Simulation summary

- Hg2 O7 Ta2 (Fd-3m), gap: HSE06, wavelength: 589, thickness: 500: r²SCAN computed Kane energy at the minimum direct band gap 2.54 eV
- defect chalcopyrite manganese gallium selenide: r2SCAN+rVV10 net magnetic moment μ 0.00 μB/atom
- Na2Si2O5 (I4cm): HSE06 computed energy band gap 5.59 eV
- Bi1 Sn1 Ta9 W12 (P4/nmm): r²SCAN crystal density 16.92 g/cm^3, energy relative to the most stable decomposition products 42 meV per atom, cohesive energy (E_coh) 7.58 eV/atom, density of states at the Fermi level 0.45 per eV per atom
- Ba1 In4 O7 (C2/c): r²SCAN net magnetic moment μ 0.00 μB/atom
- (100)-oriented Cu1 P1 Se2 surface (P21/c): r2SCAN+rVV10 VBM depth below vacuum 5.13 eV
- (221)-oriented Pd1 Ta1 W2 surface (P42/mmc): r²SCAN surface energy σ 2.87 J m⁻²
- ScO(OH) (I4/m): r²SCAN bulk modulus 85 GPa [experiment: ScO(OH) (Pnma): bulk modulus 101 GPa (powder, in situ X-ray diffraction to 4.12 GPa)]
- Al2 Ir4 Si2 Sr1 (P4/mmm): r²SCAN volume 15.7 A^3/atom
- Co3GeAs2 (Pnma): r²SCAN volume 13.0 A^3/atom
- As1 La3 N1 (Cmcm): r²SCAN crystal density 6.68 g/cm^3, energy relative to the most stable decomposition products 50 meV per atom, cohesive energy (E_coh) 5.20 eV/atom, density of states at the Fermi level 0.49 per eV per atom
- Ba1 O6 Sb1 Ta1 (P312): HSE06 computed energy band gap 4.51 eV
- Ba8 O23 Pd8 (P-1): r²SCAN (remark: the magnetic order is undecided) net magnetic moment μ 0.00 μB/atom
- Ba3 Pd2 (R-3): r²SCAN crystal density 5.81 g/cm^3, energy relative to the most stable decomposition products 6 meV per atom, cohesive energy (E_coh) 3.36 eV/atom, density of states at the Fermi level 0.58 per eV per atom
- Co2 Ir1 Pt1 (Pmma): r²SCAN net magnetic moment μ 1.29 μB/atom
- Ni1 Pt3 Zn4 (I4/mmm): r²SCAN net magnetic moment μ 0.00 μB/atom
- Hf15 O48 Sr16 Th1 (P-1): r2SCAN0 volume 13.7 A^3/atom
- Nb2CTeSe (P3m1): a learned potential, on a structure that the potential relaxed and DFT didn't mean atomic volume of the structure optimised with a machine-learned potential and not with DFT 18.15 A^3/atom, ΔEf with both energy and relaxation from an ML potential instead of DFT -0.774 eV/atom, ΔE_MLIP vs. competing phases (MLIP-relaxed, not DFT-relaxed) -1 meV per atom
- (101)-oriented Ru1 V6 W1 surface (I4/mmm): r²SCAN vacuum work function 4.23 eV
- Al2 H1 O4 Pd1 (P63/mmc): r²SCAN crystal density 5.20 g/cm^3, energy relative to the most stable decomposition products 20 meV per atom, cohesive energy (E_coh) 5.46 eV/atom, density of states at the Fermi level 0.06 per eV per atom
- barium orthotellurate (R-3): r2SCAN+rVV10 enthalpy of formation -2.48 eV/atom
- Al3 Cd1 Ga32 N36 (P3m1): r²SCAN computed energy band gap 0.00 eV
- Ba1 Rh2 Se4 (P21/m): r²SCAN enthalpy of formation -1.02 eV/atom
- As31 Gd1 Se32 Te16 (Cm): r2SCAN+rVV10 enthalpy of formation -0.15 eV/atom
- Ta2ReAu2 (I4/mmm): vdW-DF-cx enthalpy of formation -0.17 eV/atom
- Sc5AsSe4 (Immm), (010) surface: r²SCAN surface energy σ 0.54 J m⁻²
- (001)-oriented O1 Sb3 Y4 surface (P4/nmm): PBEsol vacuum work function 3.97 eV
- In2 Mg2 Se5 (R3m): r2SCAN+U+rVV10 shear modulus 17 GPa, E-modulus 44 GPa
- wadsleyite (magnesium orthosilicate): G0W0 with the Bethe-Salpeter equation (from r2SCAN) computed optical energy gap from BSE on top of G0W0 7.80 eV, energy of the lowest-lying direct excitonic state at the G₀W₀+BSE level 7.81 eV, computed binding energy of the exciton associated with the optical gap 0.56 eV [experiment: Mg2SiO4 (forsterite, Pnma): optical gap 7.5 eV (single crystal, onset of absorption, possibly excitonic, band gap may be higher, optical transmission)]
- Ba3 O5 V1 (I4/mcm): r2SCAN+U computed smallest direct band-gap energy Eg,dir 1.09 eV
- (100)-oriented Fe2 N3 Si1 surface (Cmc21): r²SCAN surface energy σ 2.12 J m⁻²
- Al1 Cr1 S3 (Cmc21): r2SCAN+rVV10 net magnetic moment μ 0.60 μB/atom